crystal  symmetry  case  measured  theory  volume [Å^3/atom]
tetragonal CZTS (Cu2ZnSnS4)  I-42m  +3% [100] uniaxial strain  unstrained Cu2ZnSnS4 (I-4): volume = 20.02 Å³/atom (293 K, diffraction)  DFT (r2SCAN)  19.9
rhombohedral ScAuS2  R-3m  -  -  AM05  22.3
hexagonal tricobalt nitride  -  -  -  PET-OMat-S (machine-learned potential)  9.6
L10 NbIr  -  -1% [100] uniaxial strain  unstrained NbIr (P4/mmm): volume = 15.65 Å³/atom (diffraction)  DFT (r2SCAN)  15.8
trigonal Mg2ZrN2  P-3m1  -1% [0001] uniaxial strain  -  PET-OMat-S (machine-learned potential)  13.8
monoclinic Sn5Se3Te2  C2/m  -  -  PET-OMAD-S (machine-learned potential)  28.1
cubic magnesium hexafluorotitanate (MgTiF6)  Fm-3m  -  -  r²SCAN+D3(BJ)  14.1
rhombohedral CsO3I  R3m  -  volume = 20.37 Å³/atom (296 K, diffraction)  SevenNet-0 (machine-learned potential)  21.9